GeSi5C6 (Pmm2) by HISS => calculated energy gap 2.63 eV
CaCu₂SiS₄ (I4̄2m, tetragonal) by HSEsol => calculated energy gap 2.93 eV
Ti₃Ir₂Si₃ (P6̄2m, hexagonal), on the lattice of Ti3Ir2Ge3 by HSE06 => calculated energy gap 0.00 eV
YSc2InN (P4/mmm), +1.5% uniaxial strain along [110] by HSE12 => calculated energy gap 0.00 eV
Rb₂Cs₂Zn₄As₃P (Cm, monoclinic) by HSE06 => calculated energy gap 1.05 eV
La6Sb3Se2S (C2/m), +1.5% uniaxial strain along [010] by HSE06 => calculated energy gap 0.00 eV
LaSeF (R3̄m, rhombohedral), on the lattice of LaSF by LC-ωPBE => calculated energy gap 8.11 eV; vs lab value: unstrained LaSeF (P4/nmm): band gap = 2.2 eV
Rh₃Sn (Pm3̄m, cubic), on the lattice of Ni3Sn by LDA => calculated energy gap 0.00 eV
In₂AlP₂As (Cm, monoclinic) by DD-RSH-CAM => calculated energy gap 1.67 eV
Sc₂S₂Se (Immm, orthorhombic), -1% uniaxial strain along [001] by M06 => calculated energy gap 2.86 eV
CaZrIr (P4/nmm) by r²SCAN => calculated energy gap 0.00 eV
CaPbO₂S (P4mm, tetragonal), on the lattice of CaSnO2S by LAK => calculated energy gap 0.61 eV
Fe₈B₃C (P422, tetragonal) by LDA => calculated energy gap 0.00 eV
LaAgN (P4/nmm, tetragonal) by HISS => calculated energy gap 0.00 eV
SbTe₂ (C2/m, monoclinic) by Hartree-Fock => calculated energy gap 4.95 eV
Ti₆W₃Ni₂Pd (Immm, orthorhombic) by HSE06 => calculated energy gap 0.00 eV
Li2SiS3 (Cc) by evGW0@r²SCAN => calculated energy gap 5.22 eV
NaCaLaBr₆ (P3, trigonal), -0.75% biaxial strain in the (11-20) plane by HSE06 => calculated energy gap 4.99 eV
SnSb₂Te₄ (R3̄m, rhombohedral), +2.4% biaxial strain in the (0001) plane, other dimensions held by rVV10 (remark: doubtful: the gap is so narrow that the bands may be crossed or inverted) => calculated energy gap 0.14 eV
Rb2Na2SeTe (P4mm) by DD-r²SCANH => calculated energy gap 3.78 eV
NbO (R3̄m, rhombohedral), on the lattice of VO by PBEsol => calculated energy gap 0.00 eV; vs lab value: unstrained NbO (Pm-3m): band gap = 0 eV (a metal, no gap)
MgSnAsP (I2₁2₁2₁, orthorhombic) by DD-RSH-CAM => calculated energy gap 1.67 eV
Mg3BN3 (P4/mmm), at 15 GPa by HSE06 => calculated energy gap 1.34 eV
AlGaNP (P1, triclinic) by r²SCAN => calculated energy gap 0.00 eV
HfRhAs (F-43m), on the lattice of TiRhAs by HSE06 => calculated energy gap 1.76 eV
full-Heusler Co₂FeAl, +1.5% uniaxial strain along [111] by HSE06 => calculated energy gap 0.00 eV
MgZnIn₄O₈ (F4̄3m, cubic), -2.25% uniaxial strain along [111], other dimensions held by r²SCAN+rVV10 => calculated energy gap 2.29 eV
YScInN₃ (P3m1, trigonal), -2.25% biaxial strain in the (10-10) plane by PBEsol => calculated energy gap 1.04 eV
Sc₂CuAl (Amm2, orthorhombic) by rev-vdW-DF2 => calculated energy gap 0.00 eV
CaMnF₆ (R3̄, rhombohedral), +1.5% biaxial strain in the (0001) plane, other dimensions held by HISS => calculated energy gap 6.79 eV
RbFeS₂ (C2/c, monoclinic), on the lattice of RbFeSe2 by r²SCAN0 => calculated energy gap 3.71 eV
cubic diamond (C), +2.4% uniaxial strain along [111], other dimensions held by DD-r²SCANH => calculated energy gap 5.49 eV; vs lab value: unstrained C (diamond, Fd-3m): band gap = 5.6 eV